Computed values

crystal & space group & system & experimental value & theory & remark & calculated direct band gap [eV] \\
\hline
BiPbSbSe4 & R3m, rhombohedral & - & - & B3PW91 & doubtful: the step to a band edge, which was taken from another method's bands, may not hold here & 0.370 \\
LaH2F & P6/mmm, hexagonal & -2% [11-20] uniaxial strain & - & PW91 & - & 2.517 \\
InAlN2 & Cm & - & Al0.5In0.5N (alloy, wurtzite, P63mc): optical gap 2.56 eV (film, sputtered on sapphire, degenerate n-type 10^20-10^21 cm-3, Burstein-Moss shifted) & HSE06@PBE & - & 2.310 \\
Ti2SrBaO6 & P4/mmm, tetragonal & -2.4% [100] uniaxial strain & Ti2SrBaO6 (alloy, Pm-3m): smallest direct gap 3.96 eV (film, optical transmittance) & HSE06 & - & 3.229 \\
TaInYKO6 & P4mm, tetragonal & - & - & HSE06@PBE & - & 4.526 \\
CuLiS2 & Pnnm, orthorhombic & lattice parameters set to LiAgS2 values & - & LDA & doubtful: the gap is so narrow that the bands may be crossed or inverted & 0.657 \\
TiZrMg2O6 & I4mm, tetragonal & at 5 GPa & - & HSE06 & - & 4.316 \\
Zr2PbBaO6 & Amm2, orthorhombic & biaxially strained by +1.5% in the (001) plane & - & PBEsol & - & 3.650 \\